Simulation summary

1. Ba8Sn4S15 (Pca21): PBE enthalpy of formation -1.49 eV/atom
2. AlVTe<sub>2</sub>O<sub>8</sub> (No. 14): PBEsol enthalpy of formation -1.88 eV/atom
3. TbPO<sub>4</sub> (No. 141): optB88-vdW mean atomic volume 12.2 A^3/atom [experimental value: volume = 12.19 Å³/atom (diffraction)]
4. L12 CrPt<sub>3</sub> (No. 221): r²SCANh mean atomic volume 14.8 A^3/atom [experimental value: volume = 14.52 Å³/atom (diffraction)]
5. Na<sub>2</sub>ZnGe<sub>2</sub>Se<sub>6</sub> (No. 140): B3LYP mean atomic volume 29.1 A^3/atom [experimental value: volume = 25.62 Å³/atom (293 K, diffraction)]
6. TeCl<sub>4</sub> (No. 15): r²SCAN0 mean atomic volume 32.3 A^3/atom [experimental value: volume = 30.23 Å³/atom (diffraction)]
7. Y2Mo4O15 (P21/c), on the r2SCAN structure: B3LYP calculated smallest direct gap 5.19 eV
8. CrB-type ZrPt: OFR2 mean atomic volume 18.9 A^3/atom [experimental value: ZrPt (Pm-3m): volume = 18.13 Å³/atom (diffraction)]
9. tetragonal Cr<sub>5</sub>Si<sub>3</sub>: MS2 enthalpy of formation -0.12 eV/atom [experimental value: formation enthalpy = -279.6 kJ/mol (298.15 K)]
10. OsAl<sub>2</sub> (No. 139): SCAN a 3.136 Å, c 8.306 Å [experimental value: a = 3.162, c = 8.302 Å (MoSi2 type)]
11. cotunnite (PbCl<sub>2</sub>) (No. 62): revTPSS calculated band gap 3.97 eV [experimental value: band gap = 4.86 eV (probably a direct gap, at an unstated temperature, from optical spectra, on microcrystals embedded in NaCl)]
12. Li(H<sub>2</sub>SeO<sub>3</sub>)(HSeO<sub>3</sub>) (No. 7): r²SCANh calculated smallest direct gap 5.79 eV [experimental value: optical gap = 4.9 eV (single crystal, 293 K, optical absorption edge)]
13. inverse perovskite LiBaF<sub>3</sub>: RPBE mean atomic volume 14.0 A^3/atom
14. CrBr<sub>3</sub> (No. 148): r2SCAN (remark: without LO-TO splitting) highest phonon wavenumber at q = 0 (without LO–TO splitting) 302 cm⁻¹ [experimental value: highest zone-centre phonon = 278 cm⁻¹ (rhombohedral BiI3 type, single crystal, Raman spectroscopy)]
15. Sc<sub>2</sub>Co (No. 140): r2SCAN spin moment of scandium 0.00 μ_B, spin moment of cobalt 0.87 μ_B
16. Ca<sub>4</sub>LaO(BO<sub>3</sub>)<sub>3</sub> (No. 8): rVV10 enthalpy of formation -3.17 eV/atom
17. GdFeO3 (Pnma): PBEsol a 5.615 Å, unit-cell edge length b 7.566 Å, c 5.270 Å [experimental value: a = 5.346, b = 5.6, c = 7.662 Å (orthorhombic perovskite, 293 K, Pbnm setting, powder XRD, on the paper's own axes)]
18. Cu<sub>2</sub>ZnGeSe<sub>4</sub> (No. 82): BLYP a 5.793 Å, c 11.514 Å [experimental value: a = 5.61 Å (X-ray diffraction)]
19. perovskite RbMnF<sub>3</sub> (No. 221): HSE06 a 4.258 Å [experimental value: a = 4.25 Å (cubic, X-ray diffraction)]
20. YAl2 (Fd-3m): PET-OMATPES (a learned potential that was trained on r²SCAN), at its own relaxed structure and not DFT's mean atomic volume 20.2 A^3/atom
21. CdI2-type MnI<sub>2</sub>, geometry from r2SCAN+U with rVV10 dispersion: LC-ωPBE calculated band gap 8.12 eV [experimental value: MnI2 (P-3m1): band gap = 4.4 eV (film, 1 layer, scanning tunnelling microscopy and spectroscopy)]
22. C15 HfV2 (Fd-3m): PBE+D3 mean atomic volume 15.7 A^3/atom [experimental value: volume = 16.80 Å³/atom (diffraction)]
23. blue gold (AuIn<sub>2</sub>): vdW-DF2 a 7.100 Å [experimental value: a = 6.487 Å (4.2 K)]
24. half-Heusler YNiSb: HSE06, corrected for spin-orbit coupling enthalpy of formation -1.07 eV/atom